DFT results

Within HSE06, ordered Mg0.25Zn0.75Se0.25Te0.75 [Amm2, no. 38] is found to have a theoretical bandgap energy of 1.6 eV.
Within PBEsol, HfZrO2Se2 [Pmm2] (at 5 GPa) (remark: without LO-TO splitting) is found to have an ω_max(Γ) of 533 1/cm.
Within PBEsol, Nb5WCo4 [P4/mmm] (on the lattice of Nb5WMo4) is found to have an average nearest-neighbour interatomic distance of 2.762 Å and an average distance from the Co site to its 8 nearest neighbors of 2.761 Å.
Within r2SCAN, GeMgMn [P4/nmm, no. 129] is found to have a density of states within about 0.2 eV of the Fermi energy of 0.466 states/eV per atom, a spin polarization ratio near the Fermi energy of -16.33 % and a largest atomic spin magnetic moment of 3.503 μ_B. Experimentally, it has an ordered moment of 2.9 μB (powder, for Mn, 2 K, neutron diffraction).
Within MACE-MPA-0 (machine-learned potential), Fe4Ni3 [I4/mmm, no. 139] is found to have a lowest zone-center optical phonon frequency (negative if imaginary) of 115.7 1/cm.
ThRhAs [P4/nmm] was studied in SevenNet-l3i5 (machine-learned potential), where its relative energy vs. F-43m ordering equals 679.0 meV atom⁻¹.
Within r²SCAN+rVV10, C20H14MnS10 [P-1, no. 2] is found to have a largest atomic spin magnetic moment of 3.639 μ_B.
C16H12N8Te2 [P-1, no. 2] was studied in rVV10, where its heat of formation equals 0.1 eV per atom.
Ca2AuP [R3m] was studied in PET-OMat-S (machine-learned potential), where its bulk modulus K equals 37 GPa.
NiPt2Sc [I4/mmm, no. 139] was studied in PET-OMat-S (machine-learned potential), where its heat of formation equals -0.8 eV per atom.
InBrF [C2/m] was studied in evGW0@PBEsol, where its theoretical minimum direct band gap equals 3.761 eV.
Within r²SCAN+rVV10, As2Sb2Te3 [R-3m] is found to have a heat of formation of 0.0 eV per atom.
C8H6N2O2Se4 [P-1, no. 2] was studied in revPBE0, where its theoretical minimum direct band gap equals 2.011 eV.
C16H10ZnN4O2 [P-1, no. 2] (+2.4% uniaxial strain parallel to [100]) was studied in rSCAN, where its theoretical minimum direct band gap equals 2.796 eV.
Within HSE06+D3(BJ), C24H12Cl4N4O2S8 [P-1, no. 2] (at 6 gigapascals) is found to have a theoretical bandgap energy of 0.0 eV.
NbW3Se7Te [P3m1] was studied in rMGGAC, where its density of states within about 0.4 eV of the Fermi energy equals 0.245 states/eV per atom.
F6MoTl [Fm-3m, no. 225] was studied in r²SCAN-L (remark: doubtful: it includes the strain energy of another functional's geometry), where its heat of formation equals -2.4 eV per atom.
Within rSCAN, PdF2 [Fm-3m] is found to have a volume per atom of 12 Å3/atom. As measured, PdF2 (P42/mnm) has a volume of 13.87 Å³/atom (diffraction).
GeMn2Ni [P4/mmm, no. 123] was studied in LDA, where its volume per atom equals 11 Å3/atom.
Within TPSSh, ordered Mg0.25Cd0.75S0.5Se0.5 [R3m, no. 160] ((0001) biaxial strain, ε = +2%) is found to have a theoretical bandgap energy of 1.0 eV.
B4Co3Fe4Pd [Amm2, no. 38] was studied in PBEsol, where its net magnetic moment μ equals 0.8 μ_B/atom.
LiNaBi2Te4 [Imma] (Imma order with 46% unlike pairs) was studied in SOGGA (remark: doubtful: it includes the strain energy of another functional's geometry), where its relative energy vs. P2/m ordering equals 0.008 meV atom⁻¹.
Within SevenNet-l3i5 (machine-learned potential), HfO6Sc2Zn [P-6m2, no. 187] is found to have a heat of formation of -2.9 eV per atom.
GeNiZr [P4/nmm, no. 129] (at 10 gigapascals) was studied in r2SCAN, where its volume per atom equals 15 Å3/atom.
CaK2Se2 [P-3m1, no. 164] was studied in PBEsol, where its theoretical bandgap energy equals 2.1 eV.
Within PBEsol, FeGa3Ni4 [P4/mmm, no. 123] is found to have a crystallographic density Dx of 8.910 g/cm³, an average nearest-neighbour interatomic distance of 2.480 Å, a lattice parameter a of 2.718 Å, a unit-cell edge length c of 12.60 Å and an average distance from the Ga site to its 12 nearest neighbors of 2.564 Å.
Zr2GeSiO8 [I-4] was studied in SevenNet-0 (machine-learned potential), where its volume per atom equals 10 Å3/atom.
Within HSE06, NiRu9 [P-6m2, no. 187] ((0001) biaxial strain, ε = -3.6%) is found to have a density of states within about 0.2 eV of the Fermi energy of 0.541 states/eV per atom.
Within SevenNet-l3i5 (machine-learned potential), Fe3ZnCd2 [P4/mmm] is found to have a lowest zone-center optical phonon frequency (negative if imaginary) of 64.63 1/cm.
C13H16Ru [P-1, no. 2] (at 4 gigapascals) was studied in HSE06+D3(BJ), where its theoretical bandgap energy equals 4.2 eV.
Ba4ClSbTe2 [I4/mmm, no. 139] was studied in r2SCAN, where its theoretical minimum direct band gap equals 0.915 eV.
Within rev-vdW-DF2, MgGeO3 (magnesium metagermanate) [P2_1/m, no. 11] (+3% uniaxial strain parallel to [010]) is found to have an energy relative to the unstrained structure of 8.446 meV atom⁻¹ and a uniaxial stress σ (positive in tension) of 7.429 GPa.